Simulation summary

MnCo3 (space group P-6m2) by PET-OMat-S (machine-learned potential) -> shear modulus (Hill average) 105.5 GPa, Young's modulus (Hill average) 213.1 GPa, elastic constant C11 239.0 GPa, elastic constant C12 28.27 GPa, elastic constant C13 -27.69 GPa, elastic constant C33 233.2 GPa
CsRbSn2O3 (space group R-3m) by r²SCAN -> hole mass (harmonic mean over directions) 0.264 m_e
Au4Ag3In3Sn2 (space group R3m) by optPBE-vdW -> calculated band gap 0.00 eV
C4H5NO4Te (space group P-1) by DFT-LDA (remark: doubtful) -> hole mass (harmonic mean over directions) 4.732 m_e
IrPtPdSi3 (space group P4mm) by GGA-PBEsol -> energy of formation -0.31 eV/atom
GaAl4BP6 (space group Cm), +2% uniaxial strain along [010] by GGA-PBEsol -> mean electron mass 0.39 m_e
MnIrCoPb (space group F-43m) by HSE12s -> net moment 1.50 μB/atom
Mn2Rh3P (space group P-3m1) by TM -> energy of formation -0.35 eV/atom
Ca2Ni4AgSb3 (space group P-4m2) by PET-OMat-S (machine-learned potential) -> energy of formation -0.44 eV/atom
IrRu3Ge4 (space group R3) by GGA-PBEsol -> density 11.42 g/cm³, mean distance to the nearest neighbour 2.446 Å, lattice constant a 6.855 Å, lattice constant c 8.427 Å, mean distance from the Ir site to its 13 nearest neighbours 2.781 Å
Pb2CdS2Se (space group C2) by PET-MAD-S 1.6 (machine-learned potential) -> transverse speed of sound in a polycrystal 1.554 km/s, elastic Debye temperature 177.2 K
TiVO4 (space group I4_1md), +2% uniaxial strain along [100] by HSE -> largest spin moment on one atom 1.017 μB
Zn8SSe2Te5 (space group Pmm2) by r²SCAN -> mean electron mass 0.14 m_e
C2Si3 (space group Imma), at 3 GPa by AM05 -> density of states within about 0.2 eV of the Fermi level 0.172 states/eV per atom
B19 TiPt, +3% uniaxial strain along [010] by SG4 -> volume 15.3 Å³/atom; vs expt.: unstrained TiPt (Pm-3m): volume 16.26 Å³/atom (diffraction)
BaAgPTe4 (space group I-4) by SevenNet-0 (machine-learned potential) (remark: doubtful: it relaxed to a cell whose proportions differ from the given one's by over 8%) -> volume 37.8 Å³/atom